First-principles data

Formula; Space group; Case; Method; Remark; Result; measured
quartz (silicon(IV) oxide); P3_121, #152; neutral oxygen interstitial, 27-atom host supercell; HSE06@PBE; -; "theoretical widest gap near the Fermi level 7.109 eV; theoretical gap between filled and empty levels 7.109 eV"; undoped SiO2 (P3121): band gap = 8.6 eV (XPS valence edge plus core-level electron energy loss onset)
SnGeSe2; Pmc21; sheet, 2 layers; rev-vdW-DF2; doubtful; ionization energy 4.92 eV; -
Bi3SbSe3Te3; Cm, #8; (010)-oriented surface, slab thickness = 4.2 Å; PBE; -; ionization energy 4.54 eV; -
fcc nickel; -; (111)-oriented surface, slab thickness = 16.2 Å; PBEsol; -; magnetic moment 0.65 μB per atom; -